Simulation summary

In4PAs2Sb (space group Pm), uniaxial [010] strain of -1%; DFT (LDA); lattice constant a 6.115 Å; lattice constant b 4.260 Å; lattice constant c 8.635 Å; density 5.623 g/cm³; mean distance to the nearest neighbour 2.596 Å; shortest distance from In to its first shell of neighbours 2.547 Å
Cu9MnBaP4 (space group C2/m); DFT-PBE; net magnetic moment 0.00 μB per atom
sulvanite copper niobium sulfide, uniaxial [001] strain of -1%; DFT-r2SCAN; energy relative to the unstrained cell 0.796 meV/atom; uniaxial stress, positive in tension -0.972 GPa
ScRbO2 (space group P63/mmc), under biaxial strain of -4.5% in the (0001) plane, other dimensions fixed; DFT-PBE; theoretical band gap 3.39 eV
ordered Si0.5Ge0.5 (space group Cm), P = 1.5 GPa; DFT-PBEsol; lattice constant a 12.95 Å; lattice constant b 3.908 Å; lattice constant c 5.521 Å; density 3.968 g/cm³; mean distance to the nearest neighbour 2.369 Å; shortest distance from Ge to its first shell of neighbours 2.390 Å
Hf3Ta3C2N (space group P3); DFT-r2SCAN; volume 14.6 Å³ per atom
rock-salt PbTe (space group Fm-3m); SevenNet-0 (machine-learned potential); bulk modulus 38 GPa [experiment: bulk modulus = 39.8 GPa]
NiO (space group Fm-3m), -1.6% biaxial strain in the (110) plane; rigid-ion Morse (force field) (remark: not the ground state); volume 9.0 Å³ per atom [experiment: unstrained NiO (Fm-3m): volume = 9.08 Å³/atom (diffraction)]